Computed values

| Formula | Symmetry | Functional | Result | observed |
|---|---|---|---|---|
| TlAuS | Cmcm | r2SCAN+rVV10 | heat of formation -0.27 eV atom⁻¹ | - |
| copper metaphosphate (CuP2O6) | I4122 | PBE | heat of formation -1.75 eV atom⁻¹ | - |
| Mn4Ni3Cu3Be2 | P-6m2 | r2SCAN | mean atomic volume 11.7 Å³/atom | - |
| GdPdIn | P-62m | PBE | magnetic moment per atom 0.00 μB/atom | - |
| Rb6V11O28 | Pm | r2SCAN+U | heat of formation -2.43 eV atom⁻¹ | - |
| Tl2AgAsSe4 | I-42m | r2SCAN+rVV10 | heat of formation -0.25 eV atom⁻¹ | - |
| bismuth oxyselenide (Bi2O2Se) | I4/mmm | PBE | mean atomic volume 19.1 Å³/atom | volume 18.49 Å³/atom (diffraction) |
| V3O4 | I41/amd | r2SCAN+U | mean atomic volume 10.8 Å³/atom | - |